## cubic PtFe₁₅ (Pm3̄m, cubic), -1% uniaxial strain along [001]
MACE-MPA-0 (machine-learned potential) results
V/N: 12.2 Å3/atom

## AsOF (Cc), at 4 GPa
MACE-MPA-0+D3(BJ) (machine-learned potential) results
V/N: 14.6 Å3/atom

## tetragonal GdPd₂Si₂ (I4/mmm, tetragonal), -1.5% uniaxial strain along [001]
DFT-HSE06 results
V/N: 17.1 Å3/atom

## rhombohedral In₂Al₅P₃Sb₄ (R3m, rhombohedral)
DFT-PBEsol results
V/N: 26.7 Å3/atom

## tetragonal Ba₂Zn₇Sn (P4̄m2, tetragonal)
DFT-PBEsol results
V/N: 21.9 Å3/atom

## NbPdSi (Pnma), +2% biaxial strain in the (001) plane
DFT-HSE06 results
V/N: 15.3 Å3/atom

## hexagonal Ta₄SnC₂Se (P6̄m2, hexagonal)
DFT-r2SCAN results
V/N: 15.3 Å3/atom

## AgFeSnSe4 (Imma), -1% biaxial strain in the (001) plane
DFT-PBEsol results
V/N: 21.8 Å3/atom

## Ga2PAs (Cm)
GFN1-xTB (tight binding) results
V/N: 23.2 Å3/atom

## orthorhombic AgZn₅ (Cmmm, orthorhombic), -0.75% uniaxial strain along [010]
DFT-r2SCAN results
V/N: 14.6 Å3/atom

## rhombohedral NiRhF₆ (R3̄, rhombohedral)
DFT-r2SCAN results
V/N: 11.7 Å3/atom

## tetragonal TaV₂Nb₂Si₁₀ (I4/mmm, tetragonal)
DFT-r2SCAN results
V/N: 13.8 Å3/atom

## Ba2TiSnO6 (Pmm2)
MACE-MPA-0+D3(BJ) (machine-learned potential) results
V/N: 13.7 Å3/atom

## orthorhombic SnGe₃Te₄ (Pmmm, orthorhombic), at 2 GPa
MACE-MPA-0 (machine-learned potential) results
V/N: 27.3 Å3/atom

## orthorhombic Y₄SiGeTe₂ (Imma, orthorhombic), Imma order with 46% unlike pairs
DFT-PBEsol results
V/N: 26.3 Å3/atom

## orthorhombic CdZn₄O₅ (Immm, orthorhombic), +3% uniaxial strain along [010]
DFT-PBEsol results
V/N: 10.6 Å3/atom

## Ta8Ni3Pt (I4/m)
EAM (force field) results
V/N: 16.0 Å3/atom

## Fe3GaIn2 (P4/mmm)
DFT (LDA) results
remark: doubtful: it relaxed to a cell whose proportions differ from the given one's by over 8%
V/N: 13.5 Å3/atom

## rhombohedral MgCd₃TeSe₃ (R3m, rhombohedral)
DFT-r2SCAN results
V/N: 29.8 Å3/atom

## tetragonal Li₃SbO₄ (I4/mmm, tetragonal)
DFT-r2SCAN results
V/N: 9.1 Å3/atom
expt.: Li3SbO4 (P2/c): volume 9.49 Å³/atom (293 K, diffraction)

## pyrite-type PtN₂, -0.8% biaxial strain in the (001) plane
DFT (LDA) results
V/N: 8.9 Å3/atom

## InGaAlN3 (P-4m2), Pmm2 order with 40% unlike pairs
DFT-PBEsol results
remark: doubtful: a label or description may not fit the structure that was computed
V/N: 12.3 Å3/atom

## orthorhombic SrCuZnAs₂ (F222, orthorhombic), F222 order
DFT-PBEsol results
V/N: 19.8 Å3/atom

## orthorhombic CH₃Cl (Cmc2₁, orthorhombic), at 6 GPa
rVV10 results
V/N: 8.9 Å3/atom

## Fe2CoAlC (P4/mmm)
DFT-HSE06 results
remark: doubtful
V/N: 11.1 Å3/atom

## trigonal Ta₂Mo₂S₇Te (P3m1, trigonal), -0.5% uniaxial strain along [1-100]
r2SCAN+D3(BJ) results
V/N: 19.5 Å3/atom

## monoclinic CoPtBr₆ (C2/m, monoclinic), no spin
rVV10 results
V/N: 27.0 Å3/atom

## trigonal Cd₅Hg₃S₈ (P3m1, trigonal), +0.8% biaxial strain in the (11-20) plane
DFT-PBEsol results
V/N: 25.3 Å3/atom

## monoclinic ZrPt₂Se₆ (C2/m, monoclinic), -1.2% biaxial strain in the (001) plane
PET-MAD-S 1.6+D3(BJ) (machine-learned potential) results
V/N: 22.2 Å3/atom

## Hf4CrCN4 (I4mm)
DFT-r2SCAN results
V/N: 11.4 Å3/atom

## trigonal Sn₂PtS₃Se₃ (P3m1, trigonal), at 3 GPa
HSE06+D3 results
V/N: 21.2 Å3/atom

## hexagonal CoSn₈ (P6̄2m, hexagonal)
vdW-DF2 results
V/N: 30.9 Å3/atom